When rutile titanium dioxide in No. 136 is calculated with r2SCAN+U, the shear modulus is 121 GPa and the Young's modulus (Y) is 310 GPa. Measurements on TiO2 (P42/mnm) find a shear modulus of 115 GPa (rutile, isotropic average) and a Young's modulus of 285.1 GPa (Hill average of measured elastic constants).

When tetragonal MgAg2SiSe4 in No. 82 is calculated with r2SCAN+rVV10, the total magnetic moment per atom is 0.00 Bohr magnetons per atom.

We ran r²SCAN on the monoclinic Ni8Si2P(40-1) surface in No. 12 (nonmagnetic calculation) and found that its surface energy γ is 1.93 J/m².

We ran r²SCAN on interstitial Li in Cd5Te4Se in P3m1 and found that its volume occupied by a single inserted Li atom is 18.4 Å³ and its change in total magnetic moment of the cell on adding one Li atom is 0.00 Bohr magnetons.

We ran r²SCAN on ThSi2-type yttrium disilicide in No. 141 and found that its volume per atom is 19.2 Å^3/atom. When YSi2 (P6/mmm) is measured, the volume is 17.53 Å³/atom (diffraction).

We ran r²SCAN on hexagonal GaSr3Na3P4 in No. 186 and found that its volume per atom is 25.5 Å^3/atom. Measurements on GaSr3Na3P4 (P63mc) find a volume of 25.49 Å³/atom (diffraction).

We ran r²SCAN on the (111) surface of TiAuGa2 in P4/mmm and found that its surface energy γ is 1.26 J/m².

We ran r²SCAN on monoclinic BiSnPt in No. 10 and found that its total magnetic moment per atom is 0.00 Bohr magnetons per atom.

We ran the study of a defect (r2SCAN+rVV10, against HSE06's band edges) on a substitutional Sn impurity at the As site in tetragonal ordered InSb0.5As0.5 in No. 115 and found that its energy of formation of the defect with the Fermi energy at the gap centre, in the growth limit that favours it is 0.68 eV.

When tetragonal AgBaSF in No. 129 is calculated with HSE06, the calculated lowest direct bandgap is 2.59 eV and the calculated SOC-corrected band gap is 2.57 eV.

When the orthorhombic GaFe2(210) surface in No. 62 is calculated with r²SCAN (remark: relaxed again to a b axis 12% shorter than its try's), the ΔE_O* (r2SCAN) is -0.873 eV.

When orthorhombic V2Si in No. 62 is calculated with r²SCAN, the shear modulus is 116 GPa and the Young's modulus (Y) is 274 GPa.

We ran r²SCAN on orthorhombic Y2CaS4 in No. 62 and found that its density is 3.46 g cm⁻³, its decomposition energy (negative if stable) is -1 meV/atom and its cohesive energy E_c is 5.58 eV per atom. Experiment gives it a density of 3.48 g/cm³ (Yb3S4 type, low-temperature modification, X-ray).

When SiB3 in Imma is calculated with r2SCAN+rVV10, the elongation of the equilibrium crystal shape is 1.091, the flatness of the minimum-surface-energy crystal shape is 1.01, the percentage area of the main crystallographic form in the equilibrium habit is 23 %, the mean surface energy of the equilibrium morphology is 2.39 J/m², the formation energy E_f of 5 nm NPs is 0.148 eV per atom and the sphericity of the Wulff shape is 0.95.

We ran r²SCAN on C15 Pt2Pr and found that its bulk modulus is 164 GPa.

We ran r²SCAN on the tetragonal Ga2ZnSiP4(102) surface in No. 121 and found that its surface energy γ is 0.96 J/m².

When monoclinic Ga2Si2O7 in No. 15 is calculated with G0W0 from r2SCAN, the calculated electronic energy gap E_g in the G0W0 approximation is 7.37 eV.

We ran r2SCAN+rVV10 on orthorhombic Zn2CuGd in No. 62 and found that its density is 8.40 g cm⁻³, its decomposition energy (negative if stable) is 46 meV/atom, its cohesive energy E_c is 3.24 eV per atom and its DOS at E_F is 0.52 per eV per atom.

When trigonal zirconium molybdate (ZrMo2O8) in No. 164 is calculated with r2SCAN+rVV10, the low-frequency dielectric constant is 12.2.

When the orthorhombic CoLu3C4(110) surface in No. 71 is calculated with r²SCAN, the surface energy γ is 1.66 J/m².

We ran r²SCAN on the rhombohedral Ga2Ni4Ti3(10-17) surface in No. 166 (nonmagnetic calculation) and found that its surface energy γ is 1.88 J/m².

When orthorhombic CuCo2Y2 in No. 71 is calculated with r²SCAN, the volume per atom is 18.0 Å^3/atom.

When the orthorhombic Cu2GeTeSe2(100) surface in No. 44 is calculated with r2SCAN+rVV10, the surface energy γ is 0.48 J/m².

We ran r²SCAN on the orthorhombic PdPt2Si(110) surface in No. 62 and found that its surface energy γ is 1.60 J/m².